formula  symmetry  theory  result  measured
monoclinic Rb2SnSbH  P21/m  r²SCAN+rVV10  electron effective mass along the b axis 0.092 m_0; effective electron mass at 13° to the c direction 0.33 m_0; electron effective mass at 13° from the normal to the bc plane 1.9 m_0  -
monoclinic silver cadmium chloride Ag3CdCl6  P21/c  hybrid DFT (HSE06)  calculated energy band gap 0.00 eV  -
tetragonal nickel gallium silicide Ni14GaSi  P4/mmm  DFT (r2SCAN)  first-neighbor distance r(Ni–Ni) 2.44 Å; Ni–Si nearest-neighbor distance 2.46 Å; Ni–Ga nearest-neighbor distance 2.48 Å  -
monoclinic C15H13N3O4  P21  r²SCAN+rVV10 shifted to the HSE06 gap  refractive index in the long-wavelength limit 1.87; high-frequency dielectric constant 3.51; n(589 nm) 1.98; long-wavelength birefringence 0.506; birefringence at 589 nm 0.631; absorption threshold for vertical transitions at α = 1 μm⁻¹ 2.67 eV  -
CsPbPuCl6  P1  hybrid DFT (HSE06)  calculated smallest direct band-gap energy Eg,dir 3.66 eV  -
tetragonal hafnium palladium germanide HfPd5Ge  P4/mmm  hybrid DFT (HSE06)  calculated energy band gap 0.00 eV  -
monoclinic intermetallic HfPd2Au6  C2/m  DFT (r2SCAN)  formation energy -0.34 eV per atom  -
tetragonal intermetallic Mo2Rh  I4/mmm  DFT (r2SCAN)  volume per atom 15.0 Å³ per atom  -
P2O5  Fdd2  DFT (r2SCAN)  volume per atom 12.7 Å³ per atom  volume = 12.45 Å³/atom (diffraction)
Cu5SnO4(BO3)2  P21/c  r²SCAN+U  saturation magnetization 0.063 T  -
monoclinic intermetallic Ta2Al3  C2/m  DFT (r2SCAN)  imaginary dielectric function ε2 (interband only) at 3 eV 16; imaginary dielectric function ε2 (interband only) at 5 eV 13  -
Pd8Pt2Sb  C2/m  DFT (r2SCAN)  ρλ figure of merit along the worst transport axis 15.2 ×10⁻¹⁶ Ω m²  -